## trigonal Hf2ZrS6 in P-31m, no. 162
r²SCAN+rVV10 results
E_f: -1.8 eV/atom

## cubic KTl2MoF6 in Fm-3m, no. 225
r²SCAN+U results
maximum magnetic moment on an individual atom: 1.73 μ_B
saturation magnetic polarisation J_s: 0.19 T
energy advantage of parallel spin alignment over the best alternative arrangement: 0.0 meV per magnetic atom

## orthorhombic Ac2Cu2O5 in Cmcm, no. 63
DFT-r2SCAN results
density ρ: 9.00 g/cm³
energy relative to competing phases: 8 meV per atom
cohesive energy E_c: 5.56 eV/atom

## defect chalcopyrite ZnGa2S4 in I-4
DFT-HSE06 results
B (HSE06): 48 GPa
HSE06 shear modulus G: 30 GPa
Young's modulus E from the HSE06 hybrid functional: 75 GPa

## tetragonal barium zinc fluoride in I41/a, no. 88
DFT-HSE06 results
average volume per atom: 17 Å^3/atom
experiment: BaZnF4 (Cmc21): volume = 14.93 Å³/atom (290 K, diffraction)

## PbBi2S4 in R-3m
r²SCAN+rVV10 results
net magnetization: 0.0 μ_B/atom

## rhombohedral Ca2CoRuO6 in R-3, no. 148, element: Co
PBEsol+U+V (U and V by linear response) results
maximum local magnetic moment (PBEsol+U+V): 1.53 μ_B

## orthorhombic CsTlHfO3 in Cmcm, no. 63
PBEsol, fully quasi-harmonic results
direction-averaged CLTE (PBEsol, full QHA, T = 300 K): 25.5 10⁻⁶/K